First-principles data

TiNi4Al in F-43m, -2.4% biaxial strain in the (001) plane / r²SCAN / mean atomic volume 11.7 Å^3/atom
Si2CGe in R3m, +1.6% (0001) biaxial strain / PET-OMat-S (machine-learned potential) / mean atomic volume 15.7 Å^3/atom
InTe in R3m / PBE+D3 / mean atomic volume 35.9 Å^3/atom; vs experimental value: InTe (Fm-3m): volume = 29.22 Å³/atom (diffraction)
Sn4GeSeTe4 in R3m, at 1.5 GPa / PBE / mean atomic volume 29.9 Å^3/atom
Li2Au3F6 in C2/m / SevenNet-0 (machine-learned potential) / mean atomic volume 16.2 Å^3/atom
Zn3CdTe4 in P63mc / PBEsol / mean atomic volume 29.4 Å^3/atom
NbTaC in P3m1, +3% (11-20) biaxial strain / SevenNet-l3i5 (machine-learned potential) / mean atomic volume 14.7 Å^3/atom
AlNi in P213 / EAM (force field) / mean atomic volume 14.2 Å^3/atom; vs experimental value: AlNi (Pm-3m): volume = 11.96 Å³/atom (diffraction)
CdHgSTe in P3m1 / Stillinger-Weber (force field) / mean atomic volume 29.0 Å^3/atom
Ga in Cmce, +0.5% biaxial strain in the (100) plane / PBE (remark: doubtful: the k-mesh, or the interpolation on it, may be too coarse) / mean atomic volume 20.5 Å^3/atom; vs experimental value: unstrained Ga (Cmce): volume = 19.47 Å³/atom (diffraction)
YScSi2O7 in C2/m, C2 order with 67% unlike pairs / PBE / mean atomic volume 12.5 Å^3/atom
Cu in Fd-3m / PBEsol / mean atomic volume 12.0 Å^3/atom; vs experimental value: Cu (Fm-3m): volume = 11.81 Å³/atom (diffraction)
ZrHfBa2O6 in Fm-3m, at 3 GPa / PBEsol / mean atomic volume 14.3 Å^3/atom
Cu3Se2 in P-421m / PBE / mean atomic volume 17.9 Å^3/atom; vs experimental value: volume = 17.54 Å³/atom (diffraction)
Sb2O3 in Pccn / MACE-MPA-0 (machine-learned potential) / mean atomic volume 18.8 Å^3/atom; vs experimental value: volume = 16.56 Å³/atom (diffraction)
Zn2NiLi in Fm-3m / PW91 / mean atomic volume 12.7 Å^3/atom